Computed values

Within HSE06, C9H10NO9Sm (space group P-1) (remark: 4f levels left out) is found to have a calculated E$_g$ (direct) of 3.75 eV.
Within r²SCAN, Ba2 O6 Ta1 Tl1 (space group I4/m) is found to have an in-plane (ab) hole effective mass of 0.94 m_0 and an effective mass of holes in the c direction of 0.86 m_0.
La4RuAg2 (space group C2/m) was studied in r²SCAN, where its optical dielectric constant (real part, 633 nm) equals -2.9 and its Im(ε) at 633 nm equals 17.
Within r²SCAN, Ac2 O6 Pb1 Sr1 (space group R3) is found to have a conduction-band density-of-states effective mass of 0.55 m_0, an effective density of states at the conduction band edge at 300 K of 1e+19 per cm³, a splitting between the lowest and second-lowest conduction bands of 2.63 eV, a hole effective mass m$_p$* of 2.6 m_0, a valence-band density-of-states effective mass of 5.4 m_0 and a hole effective density of states (Nv) at 300 K of 3.1e+20 per cm³.
Within r2SCAN+U+rVV10 shifted to the HSE06 gap, manganese hydrazinium sulfate (Mn(N$_2$H$_5$)$_2$(SO$_4$)$_2$) (space group P-1) is found to have a n (λ = 589 nm, E at 16° to c) of 1.61, a refractive index for 589 nm light polarised at an angle of 30° to the b-axis of 1.62 and a refractive index at 589 nm in a direction 22° from the a axis of 1.63.
Experiment gives Ca2Sb2O7 (Fd-3m) a volume of 12.27 Å³/atom (diffraction). calcium pyroantimonate (Ca$_2$Sb$_2$O$_7$) (space group Imma) was studied in r²SCAN, where its mean atomic volume equals 12.7 Å^3/atom.
Within r2SCAN+rVV10, Ba4 La3 Sr1 Te8 (space group R-3m) is found to have an average Bader volume of Ba of 29.4 Å³, an average Bader volume of Sr of 20.4 Å³, an average Bader volume of La of 25.2 Å³ and an average Bader volume of Te of 49.5 Å³.
Mg2 Mn1 N3 (space group Cmc2$_1$) was studied in HSE06, where its calculated E$_{gap}$ equals 1.85 eV.
Cs2 Na1 O4 P1 (space group P2$_1$/m) was studied in r²SCAN, where its Cs 5p electron count per atom (filled states) equals 5.9, its occupied Cs 5p band center relative to the valence band maximum equals -6.98 eV, its P 3p electron count per atom (filled states) equals 1.1, its occupied P 3p band center relative to the valence band maximum equals -4.26 eV, its O 2p electron count per atom (filled states) equals 5.2 and its occupied O 2p band center relative to the valence band maximum equals -1.97 eV.
Ba3 Cr1 N4 (space group Pnma) was studied in r2SCAN shifted to the HSE06 gap, where its RI (long-wavelength limit) equals 2.53, its high-frequency relative permittivity equals 6.42, its refractive index at 589 nm equals 2.74, its double refraction at long wavelengths equals 0.034, its Δn(589 nm) equals 0.039 and its direct-transition absorption onset at α = 1 × 10⁴ cm⁻¹ equals 2.83 eV.
Au14 Ga1 Mn1 (space group Amm2) was studied in r²SCAN, where its nearest-neighbour Au–Ga distance equals 2.78 Å, its nearest-neighbour Mn–Au distance equals 2.79 Å and its nearest-neighbour spacing d(Au–Au) equals 2.85 Å.
Au1 Gd1 In1 (space group P-62m) was studied in r²SCAN, where its unscreened plasma frequency equals 2.59 eV, its Fermi velocity v$_F$ (rms) equals 4.07 ×10⁵ m/s, its product of electrical resistivity ρ and carrier mean free path λ equals 33.7 ×10⁻¹⁶ Ω m², its lowest plasma frequency ω$_p$ equals 1.78 eV, its maximum plasma energy ħω_p equals 3.72 eV and its ρλ product along the best axis equals 17.7 ×10⁻¹⁶ Ω m².
Y12Ni6Au (space group Im-3) was studied in r²SCAN, where its d(log moment)/d(log volume) equals 6.79 and its modulus of hydrostatic compression equals 56.2 GPa.
Mo1 Nb1 O6 Sr2 (space group P2$_1$/c) was studied in r2SCAN+U, where its band gap pressure coefficient equals -16.7 meV/GPa, its calculated ∂E$_g$/∂(ln V) equals 2.82 eV, its calculated logarithmic volume derivative of the minimum direct bandgap equals 2.48 eV, its d(log moment)/d(log volume) equals 0.25 and its modulus of hydrostatic compression equals 169 GPa.
S6 Ti3 V1 (space group P-31c) was studied in HSE06, where its calculated E$_g$ (direct) equals 0.72 eV.
Within r2SCAN+U, trirutile cobalt tantalate is found to have an in-plane (ab) hole effective mass of 4.4 m_0 and an effective mass of holes in the c direction of 14 m_0.